Simulation summary

crystal	space group	case	experiment	theory	remark	result
In3GaAl2Sb6	#3	-	-	r²SCAN	-	lattice constant a 6.347 Å; lattice constant b 6.376 Å; lattice constant c 10.03 Å
Fe4Co3PtNi2	#38	neutral platinum-site vacancy, 50-atom supercell, elemental reference states	-	r²SCAN	doubtful: it includes the strain energy of another functional's geometry	formation energy 1.84 eV
Pd6Cu6In2Sn	#12	-	-	PBEsol	-	volume 14.4 Å³ per atom
WVS3Se	P3m1	P substituting for S (site 1 of 6), 1 in 18	-	r2SCAN+D3(BJ)	-	substitution energy 1.94 eV
Fe2HfF8	#121	(1 1 0) slab, 7.0 Å thin film	-	PBEsol	-	surface energy 0.59 J/m²
CaAlSiO4F	#15	indium substituting for silicon, substitution level 1/4	-	MVS	-	net spin moment of the cell 1 μB; largest spin moment on one atom 0.365 μB
IrPd3	#139	(1 0 0) slab, 7.8 Å thin film	-	MS-B86bl	-	work function 5.05 eV
V3Rh2Pt	#123	-	-	PBEsol	-	elastic constant C33 426.8 GPa; elastic constant C44 147.5 GPa; Poisson's ratio (Hill average) 0.296; longitudinal speed of sound in a polycrystal 6.108 km/s; transverse speed of sound in a polycrystal 3.287 km/s; elastic Debye temperature 460.1 K
MoMn2B4	#71	-	-	HSE06	doubtful: it includes the strain energy of another functional's geometry	formation energy -0.23 eV per atom
ordered Mo0.5W0.5Rh2	#2	-	-	SevenNet-0 (machine-learned potential)	-	volume 14.7 Å³ per atom
TiNiCo6	#225	-	-	OFR2	doubtful	density of states within about 0.4 eV of the Fermi level 1.075 states/eV per atom; spin polarisation near the Fermi level -56.17 %; largest spin moment on one atom 1.420 μB; energy of mixing from TiCo3 and NiCo3 in the Pm-3m structure 63.50 meV/atom
Eu2PBr	R-3m	-	volume = 30.39 Å³/atom (diffraction)	PBEsol	-	volume 26.5 Å³ per atom
Fe2ZnAl	#119	(1 0 0) slab, 3.6 Å thin film	-	PET-OMat-S (machine-learned potential)	-	surface energy 1.61 J/m²
Ba2Mg3Si4	#2	strontium substituting for barium (14-fold site), substitution level 1/8	-	PBEsol	-	density of states within about 0.4 eV of the Fermi level 0.302 states/eV per atom
In3Ga2Al2As7	I-4m2	neutral Al-on-Ga antisite, 28-atom cell, from the pure elements	-	r²SCAN	-	formation energy -0.37 eV
HfTaCr	#74	-	-	PBEsol	-	density of states within about 0.4 eV of the Fermi level 0.992 states/eV per atom